GGA-PBEsol gives LiHf₂N₃ [P3̄m1] a frequency of the lowest Γ-point optical mode (negative values denote imaginary frequencies) of 71.34 cm-1.
SCAN+rVV10 predicts that C₁₃H₁₆Ru [P1̄] (pressure: 2 GPa) has a volume per atom of 7.4 Å^3/atom. Experimentally, C13H16Ru (P-1) at ambient pressure has a volume of 8.54 Å³/atom (100 K, diffraction).
PBEsol+D3 gives RbNa2Li3P2 [R-3m] a formation energy from the elements of -0.46 eV per atom.
r²SCAN gives Mn₂Co₂Al₇ [C2/m] (under biaxial strain of +2% in the (001) plane) a density of states N(E) averaged over approximately EF ± 0.4 eV of 0.391 states/eV per atom, a near-EF spin polarization of -26.18 %, a largest local spin magnetic moment μ_spin of 2.731 μ_B, an E_strained − E_unstrained of 8.812 meV/atom and a direction-averaged in-plane stress σip (positive for tension) of 5.004 GPa.